First-principles data

compound, space group, system, theory, remark, result, lab value
rubidium potassium cadmium oxide RbKCdO2, I4mm, -, PBEsol, -, direction-averaged hole mass mh (harmonic mean) 1.988 m_e; G_Hill 12.91 GPa; modulus of elasticity (Hill average) 33.83 GPa; C11 39.12 GPa; C12 16.30 GPa, -
YCuSi3, P2/m, -, PET-MAD-S 1.6 (machine-learned potential), -, G_Hill 67.40 GPa; modulus of elasticity (Hill average) 165.2 GPa; ν_VRH 0.226; vL (polycrystal) 6.413 km s⁻¹; isotropic aggregate VS 3.818 km s⁻¹; ΘD (elastic) 489.4 K, -
Sr3SiN3, R-3, -, PBEsol, doubtful: the gap is so narrow that the bands may be inverted, direction-averaged hole mass mh (harmonic mean) 0.576 m_e, -
magnesium titanium hydride Mg7TiH16, Fm-3m, "neutral vacant Mg site (site 2 of 2), periodic cell with 24 atoms", r²SCAN, -, density of states N(E) averaged over approximately EF ± 0.4 eV 0.114 states/eV per atom; total magnetization of the cell 0.819 Bohr magnetons; largest local magnetic moment (spin contribution) 0.485 Bohr magnetons, -
Cs2PdTeSe, Pmc21, -, PBEsol, doubtful: the cell and its end members may not have kept one structure, mixing energy relative to Cs2PdTe2 and Cs2PdSe2 in the Pbam structure 5.476 meV per atom, -
In6Te2Se3S, P3m1, "Sn substituting for In (site 6 of 6), 1 in 18", MACE-MPA-0+D3(BJ) (machine-learned potential), -, substitutional energy 0.08 eV, -
Nb-V-Pt compound NbV4Pt5, P4/mmm, -, mBEEF, -, density of states N(E) averaged over approximately EF ± 0.4 eV 0.717 states/eV per atom, -
Ba-Sr compound Ba2Sr7, -, "thin film exposing the (10-11) face, approximately 10 Å thick, {811} in cubic notation, with europium replacing the outermost strontium", HISS, -, largest local magnetic moment (spin contribution) 7.256 Bohr magnetons, -
titanium tantalum niobium carbide TiTa2NbC4, I-4m2, -, PBEsol, -, minimum optical phonon frequency ω_min at the Γ point (imaginary modes negative) 153.7 cm⁻¹, -
Sc12Ga2AlZn, Imm2, -, GAM, doubtful: it includes the strain energy of another functional's geometry, mixing energy relative to Sc6GaAl and Sc6GaZn in the P-6m2 structure -0.504 meV per atom, -
magnesium rhodium silicide Mg2Rh2Si, P4/mbm, "neutral C interstitial defect, 40-atom cell, chemical potentials of the pure elements", PBEsol, -, defect formation energy 1.79 eV, -
potassium bismuth selenide KBiSe2, R3m, "neutral vacant Se site (site 1 of 2), periodic cell with 28 atoms", PBEsol+D3, -, calculated largest gap near EF 0.888 eV; calculated energy of the lowest unoccupied state relative to the highest occupied state 0.888 eV, "undoped KBiSe2 (R-3m): band gap 1.09 eV (powder, diffuse reflectance)"
strontium calcium copper fluoride SrCa2CuF8, P-1, "neutral native Cu interstitial, periodic cell with 36 atoms", DD-r²SCANH, -, calculated energy of the lowest unoccupied state relative to the highest occupied state 3.844 eV; total magnetization of the cell 2 Bohr magnetons; largest local magnetic moment (spin contribution) 0.902 Bohr magnetons, -
Rh3Sn, I4/mmm, -, r²SCAN+rVV10, -, density of states N(E) averaged over approximately EF ± 0.2 eV 1.277 states/eV per atom; Fermi velocity averaged over the Fermi surface 2.127 10⁵ m/s, -
scandium bismuth sulfide Sc2BiS, R-3m, "(11-20)-oriented surface, d_slab = 3.8 Å", PBEsol, -, work function Φ 3.73 eV, -
titanium iron palladium antimonide Ti2FePdSb2, I-42d, -, MACE-MPA-0 (machine-learned potential), -, volume 17.9 Å³ per atom, -
MnNi2Zn, Fm-3m, -, PBEsol, -, net magnetization 1.07 μB per atom, -
scandium silver aluminum germanide Sc3AgAl3Ge2, P-62m, "(10-10)-oriented surface, d_slab = 11.7 Å", HSE06, doubtful: it includes the strain energy of another functional's geometry, γ_surf 1.15 J/m², -
Ti-Mo compound TiMo3, Fm-3m, -, r²SCAN, -, E_form -0.11 eV per atom, -
Sr-Ca-Ag compound Sr2CaAg2, P4/mbm, "neutral vacant Ca site, periodic cell with 30 atoms", HISS, -, density of states N(E) averaged over approximately EF ± 0.4 eV 0.559 states/eV per atom, -
Sc2Pt2Se7, Fd-3m, -, mBEEF, doubtful: it includes the strain energy of another functional's geometry, E_form -0.91 eV per atom, -
HfNi4Al3, R-3m, "Cd substituting for Al (8-fold site), 1 in 12", SOGGA, -, substitutional energy 1.39 eV, -
TiPtAuCu, I-4m2, "(100) surface, 7.8 Å film", r²SCAN+SOC, -, density of states N(E) averaged over approximately EF ± 0.2 eV 0.805 states/eV per atom, -
Fe-Co compound Fe6Co, -, "thin film exposing the (11-20) face, roughly 10 Å in thickness, corresponding to a {321} face of the cubic parent", LDA, -, work function Φ 4.38 eV, -
Sr-Mg-La compound SrMg6La5, Immm, "(001)-oriented surface, d_slab = 8.4 Å", r²SCAN, doubtful, density of states N(E) averaged over approximately EF ± 0.2 eV 1.343 states/eV per atom, -
In2GaAsSb2, I-4m2, "Al substituting for In, 1 in 10", r²SCAN, -, cell parameter a 4.405 angstrom; unit cell dimension c 18.83 angstrom; average distance from the impurity site to the 4 nearest atoms 2.591 angstrom; per-atom volume change ΔV/V0 -1.359 %, -
barium vanadium nitride Ba2VN3, Cmce, -, PBEsol, -, calculated largest gap near EF 1.481 eV; calculated energy of the lowest unoccupied state relative to the highest occupied state 1.481 eV, -
Co2AlSi, Fm-3m, "(110) surface, 7.9 Å film", r²SCAN, doubtful, work function Φ 4.76 eV, -
iron dititanate (FeTi2O5), Cmcm, "(001)-oriented surface, d_slab = 5.0 Å", r²SCAN+rVV10, -, largest local magnetic moment (spin contribution) 3.508 Bohr magnetons, -
K2AgCuTe2, P-6m2, "Pb substituting for Ag, 1 in 4", WC, "doubtful: the moment doesn't fit the electron count, so bands are partly filled on this k-mesh", total magnetization of the cell 0.555 Bohr magnetons; largest local magnetic moment (spin contribution) 0.085 Bohr magnetons, -
Pd13Tl9, P-3m1, "neutral Pd vacancy (site 4 of 4), 44-atom cell", PBEsol, -, density of states N(E) averaged over approximately EF ± 0.4 eV 0.372 states/eV per atom, -
Sc-Mn-Al compound ScMn4Al8, C2/m, "Zn incorporated on the Al sublattice (12-fold site), substituted fraction x = 1/16", r²SCAN, -, substitutional energy 0.70 eV, -